Computed values

[r2SCAN meta-GGA] Pb7Se6Te [No. 160]: density = 6.219 g/cm³, mean distance to the nearest neighbour = 2.872 Å, lattice constant a = 4.217 Å, lattice constant c = 106.7 Å, mean distance from the Pb site to its 4 nearest neighbours = 3.044 Å
[r2SCAN meta-GGA] Ag5Al2 [I4/mmm]: density = 8.517 g/cm³, mean distance to the nearest neighbour = 2.736 Å, shortest distance from Al to its first shell of neighbours = 2.712 Å, longest distance from Al to its first shell of neighbours = 2.720 Å
[GGA-PBEsol] NbNiGe2 [No. 129], ferromagnetic (100) sheets with alternating magnetization: density = 8.466 g/cm³, mean distance to the nearest neighbour = 2.507 Å
[r2SCAN meta-GGA] Cu2Y2Cd [No. 127]: density = 6.597 g/cm³, mean distance to the nearest neighbour = 2.745 Å, lattice constant a = 7.470 Å, lattice constant c = 3.765 Å, mean distance from the Cd site to its 14 nearest neighbours = 3.296 Å
[GGA-PBEsol] Ta2SiGe [Pmc21]: density = 12.15 g/cm³, mean distance to the nearest neighbour = 2.579 Å, lattice constant a = 4.099 Å, lattice constant b = 4.956 Å, lattice constant c = 6.224 Å, mean distance from the Ta site to its 7 nearest neighbours = 2.664 Å
[r2SCAN meta-GGA] ordered AlP0.75Sb0.25 [No. 115]: density = 2.977 g/cm³, mean distance to the nearest neighbour = 2.422 Å, lattice constant a = 3.994 Å, lattice constant c = 11.28 Å, mean distance from the P site to its 4 nearest neighbours = 2.397 Å
[r2SCAN meta-GGA] WAu2Ni2 [C2/m]: density = 16.20 g/cm³, mean distance to the nearest neighbour = 2.585 Å, lattice constant a = 8.519 Å, lattice constant b = 3.641 Å, lattice constant c = 6.188 Å, β of the conventional cell = 132.1 °
[r2SCAN meta-GGA] InAu6Ba2 [No. 225]: density = 11.42 g/cm³, mean distance to the nearest neighbour = 2.934 Å, lattice constant a = 9.705 Å, mean distance from the Ba site to its 12 nearest neighbours = 3.450 Å
[r2SCAN+D3(BJ)] As2S2Se [No. 166]: density = 4.605 g/cm³, mean distance to the nearest neighbour = 2.550 Å, lattice constant a = 3.657 Å, lattice constant c = 27.36 Å, mean distance from the As site to its 3 nearest neighbours = 2.495 Å
[r2SCAN meta-GGA] AlCuZr4 [No. 123]: density = 6.295 g/cm³, mean distance to the nearest neighbour = 2.921 Å, lattice constant a = 3.144 Å, lattice constant c = 12.16 Å, mean distance from the Zr site to its 12 nearest neighbours = 3.086 Å
[GGA-PBEsol] Fe3GaN [Cmcm]: density = 8.151 g/cm³, mean distance to the nearest neighbour = 1.985 Å, lattice constant a = 2.730 Å, lattice constant b = 9.796 Å, lattice constant c = 7.656 Å, mean distance from the Fe site to its 2 nearest neighbours = 1.885 Å
[r2SCAN meta-GGA] PtIrRu4W2 [No. 1]: density = 16.90 g/cm³, mean distance to the nearest neighbour = 2.674 Å, lattice constant a = 7.003 Å, lattice constant b = 7.004 Å, lattice constant c = 7.037 Å
[GGA-PBEsol] As2InSe4Cl [No. 12]: density = 5.304 g/cm³, mean distance to the nearest neighbour = 2.623 Å, lattice constant a = 13.01 Å, lattice constant b = 3.805 Å, lattice constant c = 9.229 Å, β of the conventional cell = 122.4 °
[GGA-PBEsol] InAu2Sm2 [No. 65]: density = 10.89 g/cm³, mean distance to the nearest neighbour = 2.918 Å, lattice constant a = 4.454 Å, lattice constant b = 14.88 Å, lattice constant c = 3.724 Å, mean distance from the Au site to its 2 nearest neighbours = 2.792 Å
[r2SCAN+D3(BJ)] C18H16Se2 [No. 14]: density = 1.754 g/cm³, mean distance to the nearest neighbour = 1.199 Å, lattice constant a = 12.13 Å, lattice constant b = 8.148 Å, lattice constant c = 7.842 Å, β of the conventional cell = 107.5 °
[r2SCAN meta-GGA] PtNiRu2Si2 [No. 123]: density = 11.15 g/cm³, mean distance to the nearest neighbour = 2.479 Å, lattice constant a = 2.885 Å, lattice constant c = 9.162 Å, mean distance from the Pt site to its 8 nearest neighbours = 2.826 Å
[GGA-PBEsol] MnCs2F2I4 [No. 139]: density = 4.377 g/cm³, mean distance to the nearest neighbour = 2.657 Å, lattice constant a = 7.717 Å, lattice constant c = 11.04 Å, mean distance from the I site to its first shell of neighbours = 2.690 Å
[GGA-PBEsol] CuAuNi2N [No. 123]: density = 11.79 g/cm³, mean distance to the nearest neighbour = 2.048 Å, lattice constant a = 3.752 Å, lattice constant c = 3.920 Å, mean distance from the Ni site to its 2 nearest neighbours = 1.876 Å
[r2SCAN meta-GGA] FeCrTa2 [No. 221]: density = 13.51 g/cm³, mean distance to the nearest neighbour = 2.654 Å, lattice constant a = 6.135 Å
[r2SCAN meta-GGA] NiTaP [No. 62]: density = 11.74 g/cm³, mean distance to the nearest neighbour = 2.372 Å, lattice constant a = 6.088 Å, lattice constant b = 3.559 Å, lattice constant c = 7.065 Å, mean distance from the Ni site to its 12 nearest neighbours = 2.622 Å
[GGA-PBEsol] half-Heusler BiPtTb: density = 12.62 g/cm³, mean distance to the nearest neighbour = 2.887 Å, lattice constant a = 6.666 Å, mean distance from the Bi site to its 4 nearest neighbours = 2.887 Å [experimental value: a = 6.665 Å (powder X-ray diffraction)]
[r2SCAN meta-GGA] W6VTa [No. 65]: density = 17.56 g/cm³, mean distance to the nearest neighbour = 2.723 Å, lattice constant a = 6.322 Å, lattice constant b = 8.942 Å, lattice constant c = 4.466 Å, mean distance from the V site to its 8 nearest neighbours = 2.727 Å
[HSE06 hybrid DFT] YKCs2Br6 [No. 225], +1.2% (001) biaxial strain: density = 3.405 g/cm³, mean distance to the nearest neighbour = 3.106 Å, shortest distance from K to its first shell of neighbours = 3.138 Å, longest distance from K to its first shell of neighbours = 3.210 Å, strain normal to the (001) plane = -0.342 %
[r2SCAN meta-GGA] V2HfC2 [No. 71]: density = 8.408 g/cm³, mean distance to the nearest neighbour = 2.062 Å, lattice constant a = 3.092 Å, lattice constant b = 3.996 Å, lattice constant c = 9.733 Å, mean distance from the Hf site to its 4 nearest neighbours = 2.257 Å